Computed values

CsLiZnF₄ (P4/mmm), pressurized to 4 GPa; PET-OMAD-S (machine-learned potential); volume: 14.7 Å³ per atom
TiIn₃O₆ (R3); MACE-MPA-0 (machine-learned potential); volume: 12.6 Å³ per atom
Ag2CuBi (Fm-3m), at 8 GPa; PBEsol; volume: 17.5 Å³ per atom
NiSe₂ (Pa-3), (111) in-plane biaxial strain of +1.5%; PET-OMat-S (machine-learned potential); volume: 17.8 Å³ per atom [experimental value: unstrained NiSe2 (Pa-3): volume = 17.67 Å³/atom (diffraction)]
Zn3S2Se (P3m1), P3m1 order with 33% unlike pairs; PBEsol; volume: 20.3 Å³ per atom
TiGe2O6 (C2), -1.5% uniaxial strain along [001]; PBEsol; volume: 15.1 Å³ per atom
epsilon-InSe; PBE+D3(BJ); volume: 29.3 Å³ per atom
InAlAsSb (P-4m2); PBEsol+D3(BJ); volume: 28.1 Å³ per atom
GeBiSbTe₄ (I-4m2); rSCAN; volume: 32.7 Å³ per atom
TaVO5 (I4mm); PET-MAD-S 1.6+D3(BJ) (machine-learned potential); volume: 16.8 Å³ per atom [experimental value: TaVO5 (Pnma): volume = 16.19 Å³/atom (diffraction)]
MnN (Fm-3m); PBEsol (remark: not the ground state); volume: 8.3 Å³ per atom
A15 V3Si (Pm-3n), +3% biaxial strain in the (001) plane; LDA; volume: 12.6 Å³ per atom [experimental value: unstrained V3Si (Pm-3n): volume = 13.03 Å³/atom (diffraction)]